First-principles data

## Cl18 Pb1 Si2 Zn3, 2D sheet
HSE06@PBE results
IP: 8.63 eV

## Ag4 Ba1 Sb2 (#166), neutral missing silver atom (7-fold site), supercell size: 28 atoms, reference: pure elements
DFT (PBEsol) results
formation enthalpy: 0.44 eV

## Al1 Ga2 P2 Sb1(112̄0) (#156), d_slab = 4.0 Å
PBE+D3 results
CBM depth below vacuum: 3.46 eV

## Al2 B2 Ga1 N5 (#160), gallium-site silicon, 1 of 4 replaced
DFT (PBEsol) results
theoretical largest gap near E_F: 2.664 eV
theoretical energy gap between occupied and unoccupied states: 0.000 eV

## Co1 Fe3 Ni4 Pd4 (#25)
DFT (PBEsol) results
mean density of states in a window of roughly ±0.4 eV centred on E_F: 0.845 states/eV per atom
spin polarization near the Fermi level: -59.30 %
largest atomic spin magnetic moment: 3.086 Bohr magnetons

## alpha-quartz SiO₂
DFT (PBEsol) results
volume per atom: 12.8 Å³ per atom
experiment: volume = 12.55 Å³/atom (diffraction)

## Al2 As1 Ga1 N2 (#4)
DFT (PBE) results
theoretical electronic band gap: 1.98 eV

## As3 Ga2 In1 (#156)
DFT (PBEsol) results
volume per atom: 24.7 Å³ per atom

## L10 CoNi (#123)
DFT (PBEsol) results
net magnetic moment μ: 1.16 μB/atom
experiment: CoNi (alloy, Fm-3m): saturation moment per atom = 1.235 μB (magnetic induction)

## Mo2SeTe3 (P3m1), As substituting for Te (site 3 of 3), 1 in 12
rev-vdW-DF2 results
unit cell dimension a: 3.454 angstrom
cell parameter along the c axis: 13.71 angstrom
average nearest-neighbor distance at the 3-coordinate dopant site: 2.578 angstrom
relative change in mean atomic volume: -1.813 %

## Hg6 Sc1 Zr1 (#187), neutral scandium on the mercury site (site 1 of 2), supercell size: 24 atoms, reference: pure elements
SevenNet-0 (machine-learned potential) results
formation enthalpy: -0.84 eV

## Co1 Fe3 Ni1 Pt1 (#156)
DFT (LDA) results
remark: doubtful
mean density of states in a window of roughly ±0.2 eV centred on E_F: 1.040 states/eV per atom
spin polarization near the Fermi level: -10.64 %

## ordered PbSe₀.₅Te₀.₅ (#123)
GFN1-xTB (tight binding) results
volume per atom: 28.3 Å³ per atom

## WAl5 (P6322), In substituting for Al (site 2 of 3), 1 in 30
DFT (PBE) results
substitution energy: 1.30 eV

## CrCoS2Br2, sheet
DFT (r2SCAN) results
IP: 6.34 eV

## Pb1 Se3 Sn1 (#160), 2D sheet, 1-layer slab
vdW-DF-cx results
remark: doubtful
E_vac − E_F: 5.87 eV

## B1 Cr2 La1 O6 (#155), neutral missing lanthanum atom, 40-atom simulation cell
DFT (PBE) results
total spin moment per cell: 3.001 Bohr magnetons
largest atomic spin magnetic moment: 2.808 Bohr magnetons

## Cd2 Mg1 Se3 (#119)
DFT (PBEsol) results
unit cell dimension a: 4.282 angstrom
cell parameter along the c axis: 18.00 angstrom
density: 4.889 g/cc
average nearest-neighbor distance: 2.603 angstrom
minimum atomic pair distance r_min: 2.572 angstrom

## beta-Ge₃N₄(0001), d_slab = 4.7 Å
DFT (PBEsol) results
IP: 6.16 eV

## Fe3 Pd1(010) (#65), d_slab = 6.3 Å
PET-OMat-S (machine-learned potential) results
surface energy: 1.85 J/m2

## Al2 Ge1 Ni9(0001) (#164), d_slab = 18.3 Å
DFT (r2SCAN) results
mean density of states in a window of roughly ±0.2 eV centred on E_F: 0.654 states/eV per atom
spin polarization near the Fermi level: -57.74 %
largest atomic spin magnetic moment: 0.424 Bohr magnetons

## CuPt-ordered In₀.₅Al₀.₅P(112̄0), d_slab = 8.0 Å
PBE+D3(BJ) results
IP: 5.54 eV

## TiIrSi2 (Pmc21), neutral Si vacancy (next to 4 Ir, 2 Si and 3 Ti), 32-atom cell
DFT (r2SCAN) results
mean density of states in a window of roughly ±0.4 eV centred on E_F: 0.546 states/eV per atom

## Mg3 P2(112̄0) (#164), d_slab = 6.2 Å
DFT (PBE) results
remark: doubtful: it includes the strain energy of another functional's geometry
surface energy: 0.88 J/m2